How well do first-principles methods describe BaSiF6 (R-3m)?

Density: calculated: r2SCAN+U 4.44 g/cm³; hybrid DFT (HSE06) 4.353 g/cm³; DFT (r2SCAN) 4.44 g/cm³; PBE0 4.36 g/cm³; r2SCAN+rVV10 4.53 g/cm³; r2SCAN0 4.5 g/cm³; DFT-PBE 4.23 g/cm³ | lab: 4.29 g/cm³ (294 K); 4.28 g/cm³ (294 K)
Lattice constant a: calculated: hybrid DFT (HSE06) 7.239 Å; DFT (r2SCAN) 7.183 Å | lab: 7.189 Å (diffraction); 7.18 Å (TlSbF6 type)
Formation energy: calculated: r2SCAN+SOC -3.841 eV/atom; hybrid DFT (HSE06) -3.709 eV/atom; DFT-PBE -3.518 eV/atom; r2SCAN+rVV10 -3.892 eV/atom; DFT-PBEsol -3.581 eV/atom; PET-MAD-S 1.6 (machine-learned potential) -3.864 eV/atom; vdW-DF2 -3.715 eV/atom; the RPA on formation and cohesion (on r2SCAN's orbitals) -3.78 eV/atom; r2SCAN0 -3.958 eV/atom; PBE0 -3.72 eV/atom; r2SCAN+U -3.856 eV/atom; TM -3.656 eV/atom; DFT (r2SCAN) -3.841 eV/atom | lab: -2894 kJ/mol, or -3.749 eV/atom (formation enthalpy, 298 K); -677.42 kcal/mol, or -3.672 eV/atom (formation enthalpy)